Calculated properties

Ba₃Pd₈Au [R3m, #160] was studied in r2SCAN, where its volume equals 20.6 Å³ per atom.
YSc₂Ni₄Ge₄ [Immm, #71] was studied in r2SCAN, where its volume equals 15.4 Å³ per atom.
Within r²SCAN+rVV10, KAcS₂ [R3̄m, #166] is found to have a volume of 30.7 Å³ per atom.
Within r2SCAN, MgThUO6 [P-31c] is found to have a volume of 14.2 Å³ per atom.
Pd₂Ag₂Au₇ [Immm, #71] was studied in r2SCAN, where its volume equals 17.9 Å³ per atom.
V5Fe6Ga [Immm] was studied in r2SCAN, where its volume equals 12.6 Å³ per atom.
CoFeV₄O₁₂ [P1, #1] was studied in r²SCAN+U, where its volume equals 13.5 Å³ per atom.
Cs₃OsN₃ [P6₃/m, #176] was studied in r²SCAN+rVV10, where its volume equals 29.1 Å³ per atom.
ZnFeSnO₄ [P4₁22, #91] was studied in r²SCAN+U, where its volume equals 11.8 Å³ per atom.
Within r²SCAN+U+rVV10, BaSr₂MnBr₈ [P2/m, #10] is found to have a volume of 35.3 Å³ per atom.
Within r2SCAN, Pt₁₂CuIn₃ [P4/mmm, #123] is found to have a volume of 15.8 Å³ per atom.
NaTl2TiCl6 [P-1] was studied in r²SCAN+U+rVV10, where its volume equals 25.6 Å³ per atom.
Within r2SCAN, YScPdAg [F4̄3m, #216] is found to have a volume of 20.8 Å³ per atom.
SrNiIrSi₂ [I4̄m2, #119] was studied in r2SCAN, where its volume equals 17.4 Å³ per atom.
Fe2NiZnN [Cmmm] was studied in r2SCAN, where its volume equals 10.9 Å³ per atom.
Within r2SCAN, Y2Zn3 [Fdd2] is found to have a volume of 21.1 Å³ per atom.
Sc₂Co₃Si₅ [C2/c, #15] was studied in r2SCAN, where its volume equals 13.6 Å³ per atom.
In experiments on MoN (P63mc), the volume is 10.01 Å³/atom (diffraction). δ2-molybdenum mononitride was studied in r2SCAN, where its volume equals 10.0 Å³ per atom.
Within r²SCAN+rVV10, SmHCl₂ [R3m, #160] is found to have a volume of 20.6 Å³ per atom.
Within r²SCAN+rVV10, Tl2TcI2Cl4 [C2/m] is found to have a volume of 29.8 Å³ per atom.
In the lab, BaCu2Si2O7 (Pnma) shows a volume of 12.99 Å³/atom (diffraction). Within r2SCAN, BaCu2Si2O7 [Pnma] is found to have a volume of 13.0 Å³ per atom.
Within r2SCAN, Ca₂RhPt₃ [R3̄m, #166] is found to have a volume of 18.3 Å³ per atom.
Within r²SCAN+U+rVV10, MnPaBr₆ [R3̄, #148] is found to have a volume of 31.0 Å³ per atom.
Ta2NbB2 [P4/mbm] was studied in r2SCAN, where its volume equals 12.6 Å³ per atom.
TaNb₃Mo₄ [Pmmm, #47] was studied in r2SCAN, where its volume equals 16.6 Å³ per atom.
Ba₁₁Sr₄ [P4₂/mnm, #136] was studied in r2SCAN, where its volume equals 65.3 Å³ per atom.
Within r²SCAN+rVV10, Na₃CeU₃Se₈ [R3̄m, #166] is found to have a volume of 28.0 Å³ per atom.
Ca₂YbReO₆ [P2₁/c, #14] was studied in r2SCAN, where its volume equals 12.7 Å³ per atom.
Within r2SCAN, Li₄SrYb₂P₄ [Immm, #71] is found to have a volume of 18.3 Å³ per atom.
Within r2SCAN, Ti₆SnN [R3̄m, #166] is found to have a volume of 16.1 Å³ per atom.
Within r2SCAN, Cs₂NaCaF₆ [Fm3̄m, #225] is found to have a volume of 18.4 Å³ per atom.
Within r2SCAN, Zr₅Ga₂Se₂ [Cmce, #64] is found to have a volume of 19.7 Å³ per atom.